Computed values

At the GGA-PBE level, Sn5S2SeTe2 (space group I4mm) (under 3 GPa) (remark: doubtful: the gap is so narrow that the bands may be crossed or inverted) shows a calculated band gap of 0.06 eV.

According to r2SCAN+SOC, Al2PSb (space group P-4m2) (-1.2% uniaxial strain along [100]) has a calculated band gap of 0.75 eV.

At the HSE level, Sc2InBiO6 (space group Cm) shows a calculated band gap of 3.47 eV.

In the lab, unstrained Hg3Bi2S2Cl8 (C2/m) shows a band gap of 3.26 eV (optical measurement). According to PBE0@PBE, Hg3Bi2S2Cl8 (space group C2/m) (ε_biax = -1% in the (001) plane) has a calculated band gap of 4.78 eV.